Computed values

According to DFT-PBE, IrPtP2F2 (space group P3m1) (1.5 GPa) has a DOS within ~0.2 eV of E_F of 0.535 states/eV per atom. At the PBEsol+D3 level, AuCu3Sn4 (space group P2/m) ((001)-plane biaxial strain: +1.6%) shows a DOS within ~0.2 eV of E_F of 0.354 states/eV per atom. At the DFT (r2SCAN) level, L12 Pt3Ag (space group Pm-3m) (+1.5% biaxial strain in the (110) plane) shows a DOS within ~0.2 eV of E_F of 0.871 states/eV per atom, an E(ε) − E(0) of 6.950 meV/atom and an average in-plane stress (tensile positive) of 4.737 GPa. According to DFT-PBE, ScMg3 (space group Pm-3m) has a DOS within ~0.2 eV of E_F of 0.915 states/eV per atom and an average Fermi velocity of 4.306 10⁵ m/s. At the DFT-PBE level, Ni (space group Fm-3m) shows a DOS within ~0.2 eV of E_F of 1.646 states/eV per atom, an average Fermi velocity of 2.866 10⁵ m/s, a spin polarisation near the Fermi level of -78.67 %, an isotropic shear modulus μ (Hill approximation) of 96.70 GPa, a VRH Young's modulus of 250.1 GPa and an elastic stiffness constant C12 of 161.6 GPa. In experiments on it, the shear modulus is 79.3 GPa (polycrystal), the Young's modulus is 207 GPa and the C12 is 151 GPa. At the DFT-PBE level, CsCuCl3 (space group P63/mmc) (at 1 GPa) shows a DOS within ~0.2 eV of E_F of 0.765 states/eV per atom, a spin polarisation near the Fermi level of -96.99 % and a largest local magnetic moment (spin contribution) of 0.529 μB. When CsCuCl3 (P6122) is measured, the ordered moment is 0.58 μB (for Cu, at 4.2 K, by neutron diffraction, on a single crystal). At the DFT (r2SCAN) level, YAg3B (space group Pm-3m) shows a DOS within ~0.2 eV of E_F of 0.374 states/eV per atom. At the RPBE level, Ga3SbS4 (space group I4/mmm) (-3% biaxial strain in the (001) plane) (remark: doubtful) shows a DOS within ~0.2 eV of E_F of 0.427 states/eV per atom. At the r2SCAN+rVV10 level, 1T-RhTe2 (space group P-3m1) shows a DOS within ~0.2 eV of E_F of 0.520 states/eV per atom and an average Fermi velocity of 6.399 10⁵ m/s. According to DFT-PBE, Nb2Se3 (space group P21/m) has a DOS within ~0.2 eV of E_F of 0.494 states/eV per atom. At the DFT (LDA) level, bct Sn (space group I4/mmm) (uniaxially strained by -3.6% along [100]) shows a DOS within ~0.2 eV of E_F of 0.536 states/eV per atom and an average Fermi velocity of 15.15 10⁵ m/s. At the DFT-PBE level, MnCoPtNi (space group Pmmm) shows a DOS within ~0.2 eV of E_F of 1.246 states/eV per atom, an average Fermi velocity of 2.593 10⁵ m/s, a spin polarisation near the Fermi level of -3.00 % and a largest local magnetic moment (spin contribution) of 3.110 μB. At the DFT (LDA) level, a free-standing 2D crystal of TaWS4 (under an in-plane biaxial strain of +3%) shows a DOS within ~0.2 eV of E_F of 0.369 states/eV per atom, an E(ε) − E(0) of 28.54 meV/atom and an average in-plane stress σ_2D (+ tensile, − compressive) of 4.758 N/m. At the DFT-PBEsol level, Co2CuAl2 (space group P3m1) (remark: doubtful) shows a DOS within ~0.2 eV of E_F of 0.741 states/eV per atom. At the DFT-PBEsol level, Nb3Mo3CuAl (space group R3) shows a DOS within ~0.2 eV of E_F of 1.028 states/eV per atom. At the DFT-PBE level, Mn6RuPtN2 (space group P4/mmm) ((001)-plane biaxial strain: +0.75%) (remark: doubtful) shows a DOS within ~0.2 eV of E_F of 0.708 states/eV per atom, a spin polarisation near the Fermi level of 13.12 % and a largest local magnetic moment (spin contribution) of 3.130 μB.